Computed values

## CuGaI4 [I-4], at 1.5 GPa
HSE06 hybrid DFT results
calculated band gap: 2.8 eV

## CaMgSF₂ [#99], on the lattice of SrMgSF2
HSE06 hybrid DFT results
calculated band gap: 4.4 eV

## CGe₂Si₂ [#44]
DFT (PBEsol) results
calculated band gap: 0.0 eV

## TiRhAu [#15]
vdW-DF-C09 results
calculated band gap: 0.0 eV

## Sr₄As [#221], on the lattice of Ba4As
HISS+SOC results
calculated band gap: 0.0 eV

## Nb2Zn [P4/nmm]
DFT-LDA results
calculated band gap: 0.0 eV

## Ga₂AlP₂As [#44], +1% biaxial strain in the (010) plane
HSE06 hybrid DFT results
calculated band gap: 2.2 eV

## chalcopyrite ZnGeAs2 [I-42d], -1% uniaxial strain along [100]
HSE06 hybrid DFT results
calculated band gap: 1.0 eV
experiment: unstrained ZnGeAs2 (chalcopyrite, I-42d): band gap 1.15 eV (at Γ)

## RbK₃Na₄S₄ [#107], +1.8% shear strain between [100] and [001]
HSE06 hybrid DFT results
calculated band gap: 3.5 eV

## cinnabar (HgS) [P3221], +1.5% uniaxial strain along [0001]
HSE06+D3(BJ) results
calculated band gap: 2.3 eV
experiment: unstrained HgS (P3121): band gap 2.1 eV (red form)

## TiGeO4 [I41/a]
mBJ results
calculated band gap: 3.6 eV

## Rb₂H₂Te [#15], +1.6% biaxial strain in the (100) plane, other dimensions held
HSE06 hybrid DFT results
calculated band gap: 3.7 eV

## RbKAu₂SeS [#38], -0.5% biaxial strain in the (001) plane
rev-vdW-DF2 results
calculated band gap: 1.8 eV

## LiCu₂Si [#225]
AM05 results
calculated band gap: 0.0 eV

## KNaTa₂O₆ [#225], -1.5% biaxial strain in the (001) plane
DFT-LDA results
calculated band gap: 2.2 eV

## SrMn₂C₂ [#139]
optB88-vdW results
remark: doubtful: it relaxed to a cell whose proportions differ from the given one's by over 8%
calculated band gap: 0.0 eV

## La3BiSe3 [C2/m]
HISS results
calculated band gap: 1.4 eV

## Hf3Zr3As3P2N [Cm]
HSE06 hybrid DFT results
calculated band gap: 0.0 eV

## MgAg₂GeS₄ [#111], on the lattice of MgAg2SnS4
DFT-LDA results
calculated band gap: 0.3 eV

## Zn₂SSe [#122], +0.5% biaxial strain in the (110) plane
DD-RSH-CAM results
calculated band gap: 3.3 eV

## AuAlSe₂ [#13]
HSE06 hybrid DFT results
calculated band gap: 1.4 eV

## Au2MgSiO4 [C2/m]
HSE06 hybrid DFT results
calculated band gap: 1.2 eV

## Sc₂CuGa₃ [#156], on the lattice of Sc2AuGa3
HSE06 hybrid DFT results
calculated band gap: 0.0 eV

## ZnP₂ [#33], on the lattice of HgP2
HSE06 hybrid DFT results
calculated band gap: 2.2 eV
experiment: unstrained ZnP2 (P41212): band gap 2.14 eV (300 K, indirect absorption edge)